{"compound": "RbTlSnF6", "space_group": "P3m1", "method": "AM05", "remark": "doubtful", "average electron effective mass [m_0]": 1.32}
{"compound": "TiNbCl₆", "space_group": "Fm-3m, cubic", "method": "WC", "DOS near EF (about ±0.2 eV) [states/eV per atom]": 0.605}
{"compound": "CsTlF₃", "space_group": "Fm-3m, cubic", "method": "PBE", "volume [Å^3/atom]": 23.1}
{"compound": "Ba₂TiSnO₆", "space_group": "P4/mmm, tetragonal", "system": "-1.6% (100) biaxial strain", "method": "PBEsol", "volume [Å^3/atom]": 13.1}
{"compound": "SnGe", "space_group": "P-3m1, trigonal", "method": "SCAN", "volume [Å^3/atom]": 28.8}
{"compound": "Sr3Cd", "space_group": "Fm-3m", "method": "PET-OMAD-S (machine-learned potential)", "volume [Å^3/atom]": 38.7}
{"compound": "Ga₂AlSb₃", "space_group": "Imm2, orthorhombic", "system": "+2% strain applied along the [100] axis", "method": "PBE", "remark": "without LO-TO splitting", "highest optical phonon frequency at Γ [1/cm]": 298}
{"compound": "Pt₂GaSb", "space_group": "Pmn2₁, orthorhombic", "method": "PBEsol", "volume [Å^3/atom]": 17.7}
{"compound": "hexagonal lanthanum oxysulphide", "space_group": "P-3m1, trigonal", "system": "+2.4% strain applied along the [0001] axis", "method": "PW91", "remark": "doubtful", "average electron effective mass [m_0]": 1.21}
{"compound": "ScTaSbP", "space_group": "P-6m2", "system": "+2.4% uniaxial strain along [0001]", "method": "LAK", "DOS near EF (about ±0.4 eV) [states/eV per atom]": 0.403}
{"compound": "WCrB8", "space_group": "C2/m", "system": "+3.6% biaxial strain in the (001) plane, other dimensions held", "method": "PBE", "DOS near EF (about ±0.2 eV) [states/eV per atom]": 0.138, "energy relative to the unstrained structure [meV per atom]": 41.29, "average of the two in-plane principal stresses (tension taken as positive) [GPa]": 21.29}
{"compound": "In₂BSb₃", "space_group": "Imm2, orthorhombic", "method": "PET-OMat-S (machine-learned potential)", "volume [Å^3/atom]": 29.4}
{"compound": "CsPbI3", "space_group": "Pm-3m", "method": "PBEsol", "K0 [GPa]": 17, "measured": "CsPbI3 (orthorhombic Pnma): bulk modulus = 27.7 GPa (298 K, synchrotron XRD)"}
{"compound": "In₄GaSb₅", "space_group": "R3m, rhombohedral", "system": "at p = 3 GPa", "method": "PBE", "volume [Å^3/atom]": 32.9}
{"compound": "Al₃NiN", "space_group": "Pm-3m, cubic", "system": "constrained to the Fe₃NiN lattice", "method": "r²SCAN", "magnetization M [Bohr magnetons per atom]": 0.00}
{"compound": "AlBN₂", "space_group": "R3m, rhombohedral", "method": "PBE", "calculated energy gap [eV]": 3.18}
{"compound": "Sr₂BiTaO₆", "space_group": "R-3, rhombohedral", "system": "+1% (0001) biaxial strain", "method": "LDA", "calculated direct gap Eg,dir [eV]": 2.222}
{"compound": "19H-carborundum", "system": "-1.5% (0001) biaxial strain", "method": "non-SCC DFTB (tight binding)", "volume [Å^3/atom]": 10.3, "measured": "unstrained SiC (P3m1): volume = 10.34 Å³/atom (diffraction)"}
{"compound": "LaAg2", "space_group": "P6/mmm", "method": "LDA", "DOS near EF (about ±0.2 eV) [states/eV per atom]": 0.831, "average band velocity magnitude at EF [10⁵ m/s]": 4.289}
{"compound": "GeSiCSn", "space_group": "Pmm2", "method": "r2SCAN+rVV10", "DOS near EF (about ±0.2 eV) [states/eV per atom]": 0.269}
{"compound": "WMo", "space_group": "Ama2, orthorhombic", "system": "(010)-plane biaxial strain: +1.6%, cell clamped out of plane", "method": "r²SCAN", "DOS near EF (about ±0.2 eV) [states/eV per atom]": 0.372, "energy relative to the unstrained structure [meV per atom]": 16.07, "average of the two in-plane principal stresses (tension taken as positive) [GPa]": 9.924}
{"compound": "In₂SSe₂", "space_group": "P-3m1, trigonal", "method": "LDA", "E_form [eV/atom]": -0.53}
{"compound": "Pt", "space_group": "Fm-3m", "method": "optB86b-vdW", "elastic stiffness coefficient c44 [GPa]": 73.05, "Poisson's ratio (Voigt–Reuss–Hill average)": 0.394, "polycrystalline longitudinal sound velocity [km/s]": 4.080, "S-wave velocity of the polycrystalline material [km/s]": 1.709, "ΘD (elastic) [K]": 231.4, "measured": "C44 = 76.5 GPa (single crystal, 300 K), Poisson's ratio = 0.39 (fcc, 293 K), longitudinal speed of sound = 3.96 km/s (polycrystal, 293 K), transverse speed of sound = 1.7 km/s, Debye temperature = 240 K (calorimetric, low-temperature limit)"}
{"compound": "Ni2InSn", "space_group": "Fm-3m", "system": "-1% biaxial strain in the (001) plane", "method": "PET-OMat-S (machine-learned potential)", "volume [Å^3/atom]": 15.7}
{"compound": "TaNbCo₄", "space_group": "F-43m, cubic", "system": "FM state", "method": "PBEsol", "magnetization M [Bohr magnetons per atom]": 0.00}
{"compound": "InAl2N3", "space_group": "Immm", "method": "PBE", "volume [Å^3/atom]": 10.1}
{"compound": "TaNi3Cu3Ga", "space_group": "Pmmm", "method": "PET-OMat-S (machine-learned potential)", "volume [Å^3/atom]": 12.5}
{"compound": "PbGe₃Se₄", "space_group": "Pm, monoclinic", "system": "+3% (001) biaxial strain", "method": "GLLB-SC", "calculated energy gap [eV]": 1.78}
{"compound": "La2YAlO6", "space_group": "P4/mmm", "method": "r²SCAN", "E_form [eV/atom]": -3.37}
{"compound": "TaWAl₆", "space_group": "P4/mmm, tetragonal", "method": "r²SCAN", "DOS near EF (about ±0.2 eV) [states/eV per atom]": 0.399}
{"compound": "SnZnSe₂", "space_group": "R-3m, rhombohedral", "method": "PBEsol", "DOS near EF (about ±0.2 eV) [states/eV per atom]": 0.164, "average band velocity magnitude at EF [10⁵ m/s]": 6.140}
{"compound": "HfN", "space_group": "F-43m", "method": "PBEsol", "lattice parameter a [Å]": 4.860, "mass per unit volume [g/cm^3]": 11.14, "mean NN distance [Å]": 2.105, "measured": "HfN (Fm-3m): density = 14 g/cm³"}